DFT results

Task: estimate the r2SCAN result for trigonal OsC$_{3}$O$_{3}$Cl$_{2}$ in #144.
Answer: calculated min. direct gap 3.58 eV

Q: What does HSE06 give for cubic Ba$_{2}$HoTaO$_{6}$ in #225 (remark: 4f levels left out)?
A: The calculated band-gap energy is 5.00 eV.

Task: estimate the r2SCAN result for the (100) surface of alpha-SnS in Pnma.
Answer: ionization potential (IP) 4.73 eV
When it is measured, the ionisation energy is 4.71 eV (single crystal, (100) face, XPS valence band edge and secondary electron cutoff).

Task: estimate the r2SCAN result for the rhombohedral Zn$_{16}$PdHf$_{15}$O$_{48}$ (11$\bar{2}$0) surface in #146.
Answer: surface energy 1.63 J/m²

Task: estimate the r²SCAN+rVV10 result for the hexagonal Ni$_{8}$In$_{4}$MoTe$_{8}$ (10$\bar{1}$0) surface in #194.
Answer: surface energy 0.86 J/m²

Task: estimate the r²SCAN+rVV10 result for orthorhombic CuGe$_{2}$N$_{3}$ in #36.
Answer: formation energy per atom -0.08 eV/atom

Task: estimate the r2SCAN result for triclinic LiCu$_{4}$Mg$_{5}$(SO$_{4}$)$_{5}$F$_{5}$ in #2.
Answer: shear modulus G 33 GPa and E-modulus 84 GPa

Task: estimate the r2SCAN result for the rhombohedral CoNi$_{3}$ (02$\bar{2}$1) surface in #166.
Answer: surface energy 2.27 J/m²

Q: What does r²SCAN+U+rVV10 give for tetragonal TiO(SO$_{4}$) in #85?
A: The calculated band-gap energy is 3.80 eV.

Task: estimate the HSE06+D3 result for orthorhombic Ag$_{2}$SiTe$_{2}$Se in #36.
Answer: total magnetic moment per atom 0.00 μB/atom

Q: What does r²SCAN+rVV10 give for Sr2RuSi in R3m?
A: The B$_{0}$ is 37 GPa.

Task: estimate the r2SCAN result for the hydrogen interstitial (H$_{\mathrm{i}}$) in rhombohedral InAl(BO$_{3}$)$_{2}$ in #148.
Answer: interstitial hydrogen binding energy -2.90 eV, ΔV on adding one H atom 12.3 Å³ and Δμ$_{tot}$ of the cell upon incorporation of a single H atom 1 Bohr magnetons

Q: What does the study of a defect (r²SCAN, against HSE06's band edges, with one trapped carrier's self-interaction removed) give for B on Si's site in AgInSiS4 in I-4?
A: The defect formation energy for a midgap Fermi level, minimized over the allowed atomic chemical potentials is 0.60 eV.

Task: estimate the r2SCAN result for trigonal RbFe$_{12}$Co$_{14}$Ga$_{4}$ in #156.
Answer: formation energy per atom -0.18 eV/atom

Q: What does r2SCAN give for ScTi10Pt2B18 in Cmmm (element: Pt)?
A: The surface energy of the most stable facet and termination is 1.92 J/m² and the top-view Pt coverage of the most stable facet is 51 %.

Task: estimate the r²SCAN+U+rVV10 result for the monoclinic Cu$_{2}$Ti$_{5}$O$_{12}$ (010) surface in #14.
Answer: surface energy 1.24 J/m²